Computed values

With strained cells' levels (r2SCAN, without spin-orbit coupling), we obtain for BaAgScTe3 (Cmcm, #63) (temperature: 600, bands: hse06, carriers: electrons, doping: 19) a conduction-band deformation potential of 0.8 eV.
With r2SCAN+D4, we obtain for PtSe2 (R-3m, #166) an enthalpy of formation of -0.42 eV per atom.
Calculations on Ag6Zn2Si (Imm2, #44) with r2SCAN, at 300 K with vibrations yield a vibrationally corrected r²SCAN volume at 300 K of 16.53 Å3/atom.
With r2SCAN, we obtain for Na2SnGeS3(021) surface (Cm, #8) (remark: may be polar) a surface energy per unit area of 0.35 J m⁻².
Calculations on Cd2SiTe2Se2 (C2) with r2SCAN+rVV10 yield an enthalpy of formation of -0.46 eV per atom.
With r2SCAN, we obtain for AgNiCoO4 (P-1) a volume of 11.1 Å3/atom.
Calculations on the (011) surface of Sn2SeS (Pmc21) with r2SCAN+rVV10 yield a surface energy per unit area of 0.38 J m⁻².
With r2SCAN with the coupling to phonons, we obtain for TiNb4MoSn2 (Pm, #6) a Sommerfeld constant γ from r2SCAN of 41.26 mJ/(mol K²).
Calculations on CuBe3AlO5 (P6_3mc, #186) with r2SCAN yield an enthalpy of formation of -2.70 eV per atom.
With r2SCAN+rVV10, we obtain for Nb5AlSb2 (I4/mcm, #140) a magnetization M of 0.00 μ_B/atom.
With r2SCAN, we obtain for HfC (P6_3/mmc, #194) an enthalpy of formation of -0.54 eV per atom. Measurements on HfC (NaCl type, Fm-3m) find a formation enthalpy of -1.13 eV/atom.
With AMSET without the carriers' screening of phonons (r2SCAN's bands fitted to HSE06's, with spin-orbit coupling), we obtain for Hg2CdZnS4 (I-42m, #121) (temperature: 600, bands: hse06, carriers: holes, doping: 19) a S (AMSET, p = 10¹⁹ cm⁻³, T = 600 K) of 458 uV/K, a (S²σ)_max for hole doping (AMSET, T = 600 K) of 13.4 μW/(cm K²), a maximum p-type power factor along the best axis at 600 K from AMSET of 13.5 μW/(cm K²), a thermoelectric power factor (PF) anisotropy ratio, best/worst axis, with hole doping optimized for the best axis (AMSET, T = 600 K) of 1.0 and a figure of merit zT at 600 K and optimal hole doping, using an assumed value of κl of 0.46.
With PBEsol, we obtain for the (112) surface of LiSc2Zn4Al (P4/mmm) a work function φ of 4.07 eV.
With r2SCAN+rVV10, we obtain for rock-salt SnSe(100) surface an ionization potential of 4.02 eV. Experiment gives SnSe (orthorhombic (GeS-type, Pnma)) an ionisation energy of 4.92 eV ((100) face, XPS secondary cut-off).
With r2SCAN, we obtain for Sc2Ni20ZnB6 (Fm-3m, #225) a mass density of 8.02 g/cm³, a formation energy with respect to competing phases of -6 meV per atom, a cohesive energy of 5.20 eV per atom and a D(EF) of 0.40 per eV per atom.
Calculations on CrTiO3 (Cc, #9) with r2SCAN+U yield a volume of 10.2 Å3/atom.
With r2SCAN, we obtain for LaCdScO4 (Pnma, #62) a modulus of rigidity of 61 GPa and a tensile modulus of 161 GPa.
With r2SCAN, we obtain for the (001) surface of KTiAs (P4/nmm) a work function φ of 2.37 eV.
With r2SCAN+U, we obtain for ZnCoCr4O8 (F-43m) (temperature: 300) (remark: without scattering by spins) a largest eigenvalue of κ_lat (r2SCAN+U, phonon BTE, T = 300 K) of 46.88 W/m·K, an average lattice thermal conductivity of the isotopically pure crystal at 300 K (BTE, r2SCAN+U) of 48.19 W/m·K, a κph,a (300 K, r2SCAN+U BTE) of 46.88 W/m·K, a lattice thermal conductivity along the b axis at 300 K (BTE, r2SCAN+U) of 46.88 W/m·K and a c-axis lattice thermal conductivity at 300 K from the Boltzmann transport equation with r2SCAN+U of 46.88 W/m·K.
Calculations on spinel ZnCo2O4 with r2SCAN+U+rVV10 yield a mass density of 6.30 g/cm³ and a formation energy with respect to competing phases of -51 meV per atom.
Calculations on α-V2O5 with an optimally tuned hybrid (PBE-based) yield a computed difference between the minimum direct gap and the fundamental gap with the optimally tuned hybrid functional of 0.36 eV, a tuned percentage of short-range HF exchange of 19.0 % and a WF spread Ω for the orbital used to tune the hybrid of 1.07 Å².
Calculations on K2Sb4S7 (C2/c) with HSE06 yield a computed energy band gap of 2.08 eV.
With r2SCAN, we obtain for AlSbO4 (Cmmm, #65) a mass density of 5.77 g/cm³, a formation energy with respect to competing phases of 8 meV per atom and a cohesive energy of 5.22 eV per atom.
Calculations on La2Ga2Te (R-3m) (spin-orbit: if heavy) with the Boltzmann equation for a metal (on r2SCAN's electron-phonon coupling, with PBEsol's spin-orbit correction) yield a resistivity due to electron-phonon scattering at 300 K of 55.04 μΩ cm, a phonon-limited resistivity at 300 K along the most conductive direction (r2SCAN, with any spin-orbit correction) of 51.69 μΩ cm, a resistivity along the most resistive direction divided by that along the least resistive (r²SCAN, any spin-orbit correction included) of 1.10, an electron mean free path λ at 300 K (r2SCAN, with any SOC correction) of 11.6 nm, a Drude relaxation time at 300 K (r2SCAN, with any spin-orbit correction) of 23.1 fs and a r2SCAN square-wire resistivity ρ (w = 8 nm, T = 300 K, any SOC correction included) of 121.0 μΩ cm.
Calculations on BaLa2In2O7 (P42/mnm) with HSE06 yield a computed energy band gap of 4.10 eV.
Calculations on Fe4CoAlSi4 (R3m, #160) with r2SCAN (remark: the magnetic order is undecided) yield a largest atom-resolved magnetic moment of 0.42 μB, a magnetization of 0.00 T, a magnitude of the spin polarization at the Fermi level of 0.00 % and an energy gain of the FM state over the most stable alternative spin configuration of -2 meV per magnetic atom.
With Boltzmann equation in r2SCAN, we obtain for monoclinic CdSiO3 (temperature: 300) a mean relative phonon linewidth at 300 K (r2SCAN) of 3.5 % and a relative coherence contribution to the lattice thermal conductivity at 300 K (r2SCAN) of 30 %.
Calculations on DyPaNi2B8 (I4/mmm, #139) with r2SCAN yield a highest zone-centre vibrational wavenumber excluding the longitudinal-optical (LO) shift of 1122 cm^-1, a lowest optical phonon frequency of 110 cm^-1 and an RMS phonon frequency of 549 cm^-1.
Calculations on Hf3Ta2Si3B (P63/mcm) with r2SCAN yield a mass density of 11.65 g/cm³, a formation energy with respect to competing phases of 24 meV per atom, a cohesive energy of 6.97 eV per atom and a D(EF) of 0.26 per eV per atom.
With DD-RSH-CAM with spin-orbit coupling, we obtain for TlAlSiO4 (Pnma) a computed DD-RSH-CAM direct–fundamental gap difference Eg,dir − Eg of 0.06 eV.
With r2SCAN, we obtain for SrCaCo2N2 (Pmmm, #47) a computed energy band gap of 0.17 eV.
With r2SCAN+U, we obtain for Cu4MgTa3O12 (R3, #146) a volume of 10.8 Å3/atom.